We ran HISS on tetragonal ZnRuNbHf (No. 139) and found that its DOS within ~0.2 eV of EF is 0.430 states/eV per atom. When tetragonal AgB (No. 139) is calculated with PBEsol, the DOS within ~0.2 eV of EF is 0.267 states/eV per atom, the Fermi-surface average of vF is 8.599 10⁵ m/s, the Drude ħω_p (rms average over x, y and z) is 6.205 eV, the intraband plasma energy for polarisation parallel to the basal plane is 6.770 eV, the bare c-axis plasma frequency ωp,c is 4.883 eV and the direction-averaged ρλ is 11.31 10⁻¹⁶ Ω m². When orthorhombic AgCuTi4 (No. 65) is calculated with HSE06, the DOS within ~0.2 eV of EF is 0.329 states/eV per atom. When tetragonal AuTiZr2 (No. 123) (biaxially strained by +1.6% in the (100) plane, cell otherwise fixed) is calculated with HSE06, the DOS within ~0.2 eV of EF is 0.621 states/eV per atom, the Fermi-surface average of vF is 2.966 10⁵ m/s, the E_strain is 8.655 meV/atom and the mean in-plane stress σ∥ (positive = tensile) is 4.175 GPa. When hexagonal CoTiGe (No. 189) (-1.2% axial strain in the [11-20] direction) is calculated with r2SCAN+rVV10, the DOS within ~0.2 eV of EF is 0.591 states/eV per atom, the spin polarisation near the Fermi level is 15.52 %, the largest local magnetic moment (spin contribution) is 0.637 μ_B, the E_strain is 1.231 meV/atom and the applied uniaxial stress (σ > 0 for tension) is -2.466 GPa. When CuGePS (R3m) (+3.38% shear strain between [1-100] and [11-20]) is calculated with PBEsol, the DOS within ~0.2 eV of EF is 0.094 states/eV per atom, the E_strain is 2.378 meV/atom and the tangential stress is 1.254 GPa. When trigonal Ti3SSe3Te2 (No. 156) is calculated with r2SCAN, the DOS within ~0.2 eV of EF is 0.340 states/eV per atom. We ran HSE12 on orthorhombic InPdSc (No. 63) and found that its DOS within ~0.2 eV of EF is 0.349 states/eV per atom. When tetragonal Pd7Ti (No. 139) is calculated with HSE06, the DOS within ~0.2 eV of EF is 0.485 states/eV per atom. When Fe2CoPt2Ni (P4mm) is calculated with PBEsol, the DOS within ~0.2 eV of EF is 1.008 states/eV per atom, the spin polarisation near the Fermi level is -64.06 %, the G_VRH is 110.3 GPa, the VRH Young's modulus is 285.5 GPa, the elastic modulus C11 is 441.6 GPa and the elastic modulus C12 is 94.05 GPa. When PdMn8 (I4/mmm) (on the lattice of PdNi8) is calculated with r2SCAN (remark: doubtful: a missing or small moment may come from starting with too little spin, or none), the DOS within ~0.2 eV of EF is 1.179 states/eV per atom. When hcp cobalt is calculated with LDA, the DOS within ~0.2 eV of EF is 0.820 states/eV per atom, the spin polarisation near the Fermi level is -63.57 % and the largest local magnetic moment (spin contribution) is 1.606 μ_B. Experiment gives it an ordered moment of 1.71 μB (powder, for Co). We ran HISS on rhombohedral PbSn4Si3 (No. 160) and found that its DOS within ~0.2 eV of EF is 0.038 states/eV per atom, its G_VRH is 35.63 GPa, its VRH Young's modulus is 88.59 GPa, its elastic modulus C11 is 105.3 GPa, its elastic modulus C12 is 34.03 GPa and its elastic modulus C13 is 27.84 GPa. We ran AM05 on RuAl (P4mm) (on the lattice of AgAl) (remark: doubtful: a control may not isolate what it is meant to, or may not be quite as described) and found that its DOS within ~0.2 eV of EF is 0.812 states/eV per atom. When tetragonal GaIr2Zr (No. 139) is calculated with r2SCAN, the DOS within ~0.2 eV of EF is 0.233 states/eV per atom and the Fermi-surface average of vF is 8.618 10⁵ m/s. We ran r2SCAN+D3(BJ)-ATM on trigonal NbZrCGe (No. 164) and found that its DOS within ~0.2 eV of EF is 0.365 states/eV per atom. We ran HSE03 on TiHf2CN2 (I4mm) (on the lattice of TiNb2CN2) and found that its DOS within ~0.2 eV of EF is 0.247 states/eV per atom. When tetragonal LaCaBa2Sb2 (No. 115) is calculated with HSE06 (remark: doubtful: the average over energy may be far from the value at the Fermi level itself, and can even change the other way), the DOS within ~0.2 eV of EF is 1.233 states/eV per atom. When hexagonal Zn6CuPd2 (No. 189) is calculated with r2SCAN, the DOS within ~0.2 eV of EF is 0.245 states/eV per atom. We ran HSE06 on LuTaC2 (R-3m) and found that its DOS within ~0.2 eV of EF is 0.108 states/eV per atom. We ran optB88-vdW on orthorhombic SnGe4Pb (No. 44) (under 3 GPa pressure) and found that its DOS within ~0.2 eV of EF is 0.150 states/eV per atom. We ran MS-B86bl on hexagonal InTa4C2P (No. 187) and found that its DOS within ~0.2 eV of EF is 0.373 states/eV per atom. We ran AM05 on cubic AlNiCrTi (No. 216) and found that its DOS within ~0.2 eV of EF is 1.476 states/eV per atom, its Fermi-surface average of vF is 1.270 10⁵ m/s, its spin polarisation near the Fermi level is -77.93 % and its largest local magnetic moment (spin contribution) is 1.001 μ_B. When rhombohedral ReB3 (rhenium triboride) (No. 166) is calculated with vdW-DF3-opt2, the DOS within ~0.2 eV of EF is 0.329 states/eV per atom.